Simulation summary

Al3InO6 in Pc was studied in DFT-PBEsol, where its ΔEf equals -2.68 eV/atom. Within DFT-PBE, MnFeNi2 in I-4m2 (+3.6% biaxial strain in the (001) plane) (remark: not the ground state) is found to have a magnetic moment per atom of 1.78 Bohr magnetons per atom. Within revPBE+D3(BJ), a sheet of BiSb5Se3Te6 (uniaxial strain of +1.5% parallel to the shortest primitive vector) is found to have an E_vac − E_VBM of 4.97 eV. Experiment gives unstrained Bi2Te3 (R-3m) a = 4.383, c = 30.487 Å (293 K, maximum-melting composition, slightly Bi-rich). Experiment gives unstrained Bi2Te3 (trigonal, R-3m) a density of 7.86 g/cm³. Bi2Te3 in R-3m (+2% biaxial strain in the (0001) plane) was studied in PBE+D3(BJ), where its lattice constant a equals 4.475 Å, its unit-cell parameter c equals 29.60 Å, its theoretical density equals 7.771 g/cm3, its average nearest-neighbor distance equals 3.121 Å, its minimum distance from Bi to its nearest neighbors equals 3.087 Å and its largest Bi–ligand distance in the first coordination shell equals 3.258 Å. Within DFT-PBEsol, CuAl2O2S2 in Imma, orthorhombic (+1.5% uniaxial strain parallel to [010]) is found to have a largest Al–ligand distance in the first coordination shell of 1.955 Å and a mean ε_trans of -0.251 %. Within DFT (LDA), Ni4CuAl5 in P4/m, tetragonal is found to have an average volume per atom of 11.6 Å3/atom. TiNbGe2Si2 in C2, monoclinic ((100) plane strained biaxially by +0.8%) was studied in revPBE, where its mean density of states in a window of roughly ±0.2 eV centred on EF equals 0.303 states/eV per atom. Experiment gives GaS (3-layer polytype, R-3m) a band gap of 2.55 eV (film, room-temperature photoluminescence). Within GW (G0W0@PBE), GaS in R-3m, rhombohedral is found to have a calculated Eg of 2.40 eV. HfSn3S8 in C2/m was studied in r²SCAN+D3(BJ), where its hole effective mass (harmonic mean over directions) equals 0.760 m_e. PtNiTe2 in R3m, rhombohedral was studied in r²SCAN+rVV10, where its mean density of states in a window of roughly ±0.2 eV centred on EF equals 0.489 states/eV per atom and its ⟨vF⟩ equals 7.371 10⁵ m/s. Within DFT (r2SCAN), CuBiBr4 in Cmmm (remark: without LO-TO splitting) is found to have a highest-frequency Γ mode without LO–TO splitting of 178 cm⁻¹. Within DFT-PBEsol, MgCdNiO3 in Cmcm, orthorhombic is found to have a magnetic moment per atom of 0.26 Bohr magnetons per atom. Cs4AlVP4 in I222 was studied in DFT-PBE, where its ΔEf equals -0.65 eV/atom. Within DFT (LDA), KLaTi2O6 in Pmm2, orthorhombic (remark: doubtful) is found to have a hole effective mass (harmonic mean over directions) of 1.348 m_e. CuAlTi2O6 in R3 (-1.2% biaxial strain in the (0001) plane) was studied in DFT-PBEsol, where its average volume per atom equals 9.6 Å3/atom. L12 ScPd3 in Pm-3m, cubic was studied in DFT-PBEsol, where its lowest optical-branch frequency at the BZ center (negative for an imaginary mode) equals 141.0 cm⁻¹. Within rigid-ion Morse (force field), 2H-CuScO2 in P63/mmc (-1% biaxial strain in the (0001) plane) is found to have a strain energy of 2.196 meV/atom and an average in-plane stress (σxx + σyy)/2 (tensile > 0) of -2.816 GPa. wurtzite MgSe was studied in SevenNet-0 (machine-learned potential) (remark: without LO-TO splitting), where its highest-frequency Γ mode without LO–TO splitting equals 281 cm⁻¹. WReSe3Te in Imm2 was studied in PBE+D3(BJ), where its ΔEf equals -0.19 eV/atom. Within DFT-PBEsol, Cd4SSe2Te in Pm, monoclinic (under biaxial strain of +2% in the (001) plane, other dimensions fixed) (remark: doubtful: two programs disagree under PBEsol) is found to have a strain energy of 6.839 meV/atom. TaVSiGe in Pmm2, orthorhombic was studied in SevenNet-l3i5 (machine-learned potential) (remark: doubtful: it relaxed to a cell whose proportions differ from the given one's by over 8%), where its average volume per atom equals 15.6 Å3/atom. Mg5ZnO6 in C2/m, monoclinic ((001) plane strained biaxially by +2%) was studied in DFT-PBE, where its effective mass of electrons equals 0.31 m_e. wurtzite SnC in P6_3mc, hexagonal ((0001) plane strained biaxially by -0.75%) was studied in PW91, where its effective mass of electrons equals 0.08 m_e. Within PBE+D3(BJ), AuGaSTe in R3m, rhombohedral is found to have an average volume per atom of 25.7 Å3/atom.